Computed values

Task: estimate the PET-OMat-S (machine-learned potential) result for MnWSb<sub>2</sub> (P-3m1).
Answer: volume 21.1 Å³ per atom

Task: estimate the r2SCAN+rVV10 result for Cd<sub>2</sub>Ti<sub>2</sub>P<sub>3</sub>Cl<sub>3</sub> (C2/m) (pressurized to 6 GPa).
Answer: calculated smallest direct gap 0.760 eV

Q: What does PBEsol give for W<sub>2</sub>MoSi<sub>6</sub> (Fmmm) (-1.5% uniaxial strain parallel to [001]) (remark: doubtful)?
A: The density of states within about 0.2 eV of the Fermi level is 0.082 states/eV per atom.

Measurements on unstrained SiO2 (phase not stated) find a band gap of 8.8 eV (approximate value).
Q: What does revTPSS give for alpha-cristobalite SiO<sub>2</sub> (+1% uniaxial strain parallel to [110])?
A: The calculated band gap is 5.83 eV.

As measured, unstrained Mn3O4 (hausmannite, I41/amd) has an ordered moment of 4.34 μB (for Mn, 4.7 K, tetrahedral A site).
Q: What does optB88-vdW give for Mn<sub>3</sub>O<sub>4</sub> (Fdd2) (-2.4% uniaxial strain parallel to [001])?
A: The largest spin moment on one atom is 4.161 μB.

Task: estimate the SevenNet-0 (machine-learned potential) result for Sn<sub>2</sub>NbTiO<sub>6</sub> (I4mm) (remark: doubtful: it relaxed to a cell whose proportions differ from the given one's by over 8%).
Answer: volume 14.4 Å³ per atom

Experiment gives unstrained BN (zincblende, F-43m) a band gap of 6.4 eV (300 K, indirect).
Task: estimate the PBE result for BN (F-43m) ((111) in-plane biaxial strain of -1.5%).
Answer: calculated band gap 4.44 eV

As measured, Mg2SiO4 (Pnma) has a = 10.201, b = 5.984, c = 4.755 Å (diffraction, on the paper's own axes). As measured, unstrained Mg2SiO4 (forsterite, Pnma) has a density of 3.2 g/cm³ (specific gravity).
Q: What does r2SCAN give for olivine Mg<sub>2</sub>SiO<sub>4</sub> (-0.8% uniaxial strain parallel to [100])?
A: The lattice constant a is 10.08 Å, the lattice constant b is 5.974 Å, the lattice constant c is 4.753 Å, the density is 3.265 g/cm³, the mean distance to the nearest neighbour is 1.753 Å and the shortest distance from Si to its first shell of neighbours is 1.617 Å.